r2SCAN gives KNaC2 (Pnma) a volume of 19.1 Å³ per atom.
r2SCAN gives tetragonal NaTaO₃ a volume of 11.9 Å³ per atom. In experiments on NaTaO3 (Pnma), the volume is 11.74 Å³/atom (diffraction).
r2SCAN gives Zr₃Ru₂IrGa₃ (P-62m) a volume of 16.9 Å³ per atom.
r²SCAN+U gives Ca2CrTa2O8 (P-1) a volume of 12.7 Å³ per atom.